Calculated properties

When Sr₅CaSe₆ [#189] is calculated with DFT-r2SCAN, the calculated band gap is 2.17 eV.
We ran DFT (LDA) on a (1 0 0) slab of RuCoNi [#12] (20.9 Å thick layer) and found that its work function is 4.51 eV.
We ran MACE-MPA-0 (machine-learned potential) on a (1 0 0) slab of BaPt₄Si₄ [#87] (12.7 Å thick layer) and found that its surface energy is 1.17 J/m².
We ran DFT (LDA) on an isolated sheet of HgNO₃I [#62] (2-layer) and found that its mean electron effective mass is 0.93 electron masses.
We ran PET-OMat-S (machine-learned potential) on a Cs-on-Rb substitution in RbCu₂VS₄ [#40] (site fraction 1/4) and found that its substitution energy is -0.15 eV.
When a Pd-on-Co substitution in CsCl-type CoSi (site fraction 1/16) is calculated with N12 (remark: doubtful), the net spin moment of the cell is 6.445 μB.
When a neutral I monovacancy (next to 3 In, 1 Rb and 2 Tl) in RbTlIn₂I₄ [#10] (pure-element reservoirs, 32-atom supercell) is calculated with DFT (LDA) (remark: doubtful: it includes the strain energy of another functional's geometry), the formation energy is 3.57 eV.
Experiment gives VPt (P4/mmm) a volume of 14.08 Å³/atom (diffraction). We ran r²SCAN+D3(BJ)-ATM on VPt [#123] and found that its volume is 13.9 Å³ per atom.
We ran DFT-HSE06 on a (0 1 0) slab of alpha-PbO₂ (8.9 Å thick layer) and found that its calculated smallest direct gap is 1.381 eV.
When a Cl-on-O substitution (site 2 of 4) in Sc₃AlO₆ [#36] (site fraction 1/24) is calculated with DFT-HSE06, the calculated widest gap near the Fermi level is 5.292 eV, the calculated gap between filled and empty levels is 0.264 eV, the net spin moment of the cell is 1 μB and the largest spin moment on one atom is 0.180 μB.
We ran DFT-r2SCAN on NaTiAlTaO₆ [#146] and found that its net magnetic moment is 0.10 μB per atom.
When an isolated sheet of Cr₃CoTe₈ [#12] (layer count 1) is calculated with DFT-HSE06, the density of states within about 0.2 eV of the Fermi level is 0.381 states/eV per atom, the spin polarisation near the Fermi level is 18.19 % and the largest spin moment on one atom is 3.221 μB.